{"formula": "HfTi3Si4", "sg": "Pmmm", "xc": "TPSS", "remark": "doubtful: it includes the strain energy of another functional's geometry", "ΔEf [eV/atom]": -0.56}
{"formula": "PtPdSi", "sg": "F-43m", "case": "-1.5% biaxial strain in the (001) plane", "xc": "GGA-PBEsol", "cell volume per atom [Å^3/atom]": 15.1}
{"formula": "TiSiC2", "sg": "P63mc", "xc": "GGA-PBE", "unit-cell edge length a [Å]": 3.237, "unit cell dimension c [Å]": 10.42, "density [g/cm³]": 3.511, "⟨dNN⟩ [Å]": 1.925, "minimum first-shell coordination distance d_min of C [Å]": 1.886, "longest C–X distance (X = first-shell neighbor) [Å]": 2.120}
{"formula": "Sn3GeSSe7", "case": "two-dimensional crystal, +1% biaxial strain in its plane", "xc": "PBE+D3(BJ)", "remark": "doubtful", "ionisation energy [eV]": 6.17}
{"formula": "SrPbZr2O6", "sg": "Pmm2", "case": "+0.8% biaxial strain in the (010) plane", "xc": "LDA", "theoretical band gap [eV]": 3.24}
{"formula": "white tin (Sn)", "experiment": "volume = 27.05 Å³/atom (diffraction)", "xc": "GFN1-xTB (tight binding)", "cell volume per atom [Å^3/atom]": 22.2}
{"formula": "Cd2SeTe", "sg": "Pmn2_1", "case": "+6.75% shear strain between [001] and [100]", "xc": "HSE06@PBE", "theoretical minimum direct energy gap [eV]": 0.956}
{"formula": "Ba4Bi3", "sg": "I-43d", "case": "+1.5% biaxial strain in the (111) plane", "experiment": "unstrained Ba4Bi3 (I-43d): volume = 41.94 Å³/atom (diffraction)", "xc": "r²SCAN", "cell volume per atom [Å^3/atom]": 44.0}